Simulation summary

alpha-As2Te3 in C2/m by a Pourbaix diagram (r²SCAN+rVV10, with tabulated energies of ions and oxides) => largest share of its atoms other than O and H that dissolve or leave as gas at pH 1 from −0.7 to 0.7 V 100 %, volume of the solids with oxygen that it turns into where it is least stable at pH 1 from −0.7 to 0.7 V, over its own 0.0, largest driving force to decompose in water at pH 1 from −0.7 to 0.7 V 1.35 eV per atom
CsPt2Te3 in R-3m by a Pourbaix diagram (r²SCAN+rVV10, with tabulated energies of ions and oxides) => largest share of its atoms other than O and H that dissolve or leave as gas at pH 1 from −0.7 to 0.7 V 67 %, volume of the solids with oxygen that it turns into where it is least stable at pH 1 from −0.7 to 0.7 V, over its own 0.0, largest driving force to decompose in water at pH 1 from −0.7 to 0.7 V 0.55 eV per atom
Bi2TeSe2 in P3m1 by a Pourbaix diagram (r²SCAN+rVV10, with tabulated energies of ions and oxides) => largest share of its atoms other than O and H that dissolve or leave as gas at pH 1 from −0.7 to 0.7 V 100 %, volume of the solids with oxygen that it turns into where it is least stable at pH 1 from −0.7 to 0.7 V, over its own 0.0, largest driving force to decompose in water at pH 1 from −0.7 to 0.7 V 0.60 eV per atom
mercury thioindate (HgIn2S4) in Fd-3m by a Pourbaix diagram (r²SCAN+rVV10, with tabulated energies of ions and oxides) => largest share of its atoms other than O and H that dissolve or leave as gas at pH 1 from −0.7 to 0.7 V 100 %, volume of the solids with oxygen that it turns into where it is least stable at pH 1 from −0.7 to 0.7 V, over its own 0.0, largest driving force to decompose in water at pH 1 from −0.7 to 0.7 V 1.83 eV per atom
CsYTe2 in P63/mmc by a Pourbaix diagram (r²SCAN+rVV10, with tabulated energies of ions and oxides) => largest share of its atoms other than O and H that dissolve or leave as gas at pH 1 from −0.7 to 0.7 V 100 %, volume of the solids with oxygen that it turns into where it is least stable at pH 1 from −0.7 to 0.7 V, over its own 0.0, largest driving force to decompose in water at pH 1 from −0.7 to 0.7 V 2.12 eV per atom